Computed values

InGaZnO4 [R3m], Si substituting for O (next to 3 Ga), 1 in 28 | HSE06 | theoretical largest gap near EF: 1.464 eV | theoretical E_LUMO − E_HOMO: 1.458 eV [experimental value: undoped InGaZnO4 (R-3m): band gap = 3.5 eV (single crystal)]
ordered In0.5Al0.5Cl3, S on the Cl site (S_Cl) in a sheet, sublattice concentration 1/24 | r²SCAN (remark: doubtful) | theoretical largest gap near EF: 2.547 eV
monoclinic boron carbide [Cm] | GAM | theoretical largest gap near EF: 3.213 eV | theoretical E_LUMO − E_HOMO: 3.213 eV [experimental value: B4C (R-3m): band gap = 2.09 eV (optical measurements)]
1T-tin(IV) selenide [P-3m1] | HSE06 | theoretical largest gap near EF: 1.296 eV | theoretical E_LUMO − E_HOMO: 1.296 eV [experimental value: band gap = 1.0 eV (1T layered hexagonal (trigonal), optical absorption)]